DFT results

compound  space group  system  method  remark  result  measured
CdAlSbTe  No. 160  -  HSE06+D3  -  volume 30 Å³ per atom  -
Y3Ru2Hg  No. 164  -  r2SCAN+rVV10  -  density 8.81 g/cm³; energy above competing phases 65 meV/atom; cohesive energy 4.91 eV/atom; states at Fermi level 0.52 per eV per atom  -
Ga2AlN3  No. 44  -  rev-vdW-DF2  -  net magnetic moment 0.0 μB per atom  -
Pd2AsSe  P21/c  -  anisotropic Eliashberg theory in r2SCAN  -  superconducting temperature by anisotropic Eliashberg theory in r2SCAN 3.4 K  -
MgAl2S4  No. 164  temperature: 300  HSE06+D3  -  lattice thermal conductivity along c at 300 K by the Boltzmann equation in HSE06 3.84 W/(m K)  -
TiSnO4  No. 109  -  r2SCAN+rVV10  -  formation energy -2.6 eV per atom  -
Ba3BiRuIrO9  Cc  -  r²SCAN  -  depth of absorption at 30.4 nm by TDDFT 18.9 nm; depth of absorption at 58.4 nm by TDDFT 5.0 nm; reflectance at 30.4 nm by TDDFT 1.17 %; reflectance at 58.4 nm by TDDFT 15.9 %  -
B2S2O9  No. 5  -  r2SCAN+rVV10  -  shear modulus 42 GPa; Young's modulus 94 GPa  -
Mg2AlCr3S8  R-3m  transition: Néel  r2SCAN fit to orders, Monte Carlo  -  Néel temperature by the fit to orders 94 K  -
monoclinic CuF2  -  -  HSE06  without scattering by spins  lattice thermal conductivity along a at 300 K by the Boltzmann equation in HSE06 4.87 W/(m K); lattice thermal conductivity along b at 300 K by the Boltzmann equation in HSE06 5.97 W/(m K); lattice thermal conductivity along c at 300 K by the Boltzmann equation in HSE06 10.45 W/(m K); mean lattice thermal conductivity with one isotope of each element at 300 K by the Boltzmann equation in HSE06 6.39 W/(m K); lattice thermal conductivity in its best direction at 300 K by the Boltzmann equation in HSE06 10.45 W/(m K)  -
RbAg2Te2  P21/m  -  r2SCAN+rVV10  -  volume 28 Å³ per atom  -
Ba2PdIn3  Cm  -  r2SCAN with the coupling to phonons  -  Sommerfeld coefficient γ in r2SCAN, with any correction for spin-orbit coupling 4.82 mJ/(mol K²)  -
LaMn2Si2  No. 139  -  r²SCAN  -  largest atomic moment 3.53 μB; magnetisation 0.00 T; size of the spin polarisation at Fermi level 0.00 %; lead of parallel spins over the best other order -127 meV per magnetic atom  ordered moment = 2.74 μB (for Mn, 4.2 K, neutron powder diffraction), net moment = 0.688 μB/atom (give or take 0.08, the ferromagnetic component of a canted order, at 3 K, by neutron diffraction, on a powder)
Ca2Al2Se5  P-3m1  -  r2SCAN+rVV10  -  net magnetic moment 0.0 μB per atom  -
CuP3O9  No. 19  -  r2SCAN+U  -  net magnetic moment 0.2 μB per atom  -
rock-salt NaCl  Fm-3m  -  HSE06, without spin-orbit coupling  -  theoretical band gap in the photodiode 6.46 eV  -
Li2Cd5  C2/c  -  r²SCAN  -  formation energy -0.2 eV per atom  -
MnMoTeO6  P21212  -  derived from Berry phases for the Born charges (r2SCAN+U+rVV10)  -  largest principal Born charge of Mo 6.22 e  -
Sc4SbTe4  No. 12  -  r2SCAN+rVV10  -  density 5.42 g/cm³; energy above competing phases 6 meV/atom; cohesive energy 4.65 eV/atom; states at Fermi level 0.30 per eV per atom  -
NbIr2  No. 141  -  r²SCAN  -  shear modulus 147 GPa; Young's modulus 381 GPa  -
YMn6Ge6  P6/mmm  -  r²SCAN  -  bulk modulus 132 GPa  -
Cr4Ga2CN  No. 164  -  r²SCAN  -  share of sunlight that a flat surface absorbs 48 %; transmittance of daylight through a film 200 nm thick 0.00 %; plasmonic quality −ε1/ε2 at 555 nm 0.00; reflectance at 555 nm 49 %  -
MnCoGe(10-12) slab  No. 186  -  r²SCAN  -  surface energy 1.3 J/m²  -
Lu2O2(O2)  No. 12  -  Boltzmann equation in r2SCAN  -  share of the lattice thermal conductivity that is tunnelling between modes in r2SCAN at 300 K 0.75 %; ratio of the best direction's lattice thermal conductivity to the worst's at 300 K by the Boltzmann equation in r2SCAN 1.25; lattice thermal conductivity in its worst direction at 300 K by the Boltzmann equation in r2SCAN 18.12 W/(m K); mean width of the phonons, as a share of their frequency, in r2SCAN at 300 K 1.1 %; mean lattice thermal conductivity at 300 K by the Boltzmann equation in r2SCAN 20.81 W/(m K)  -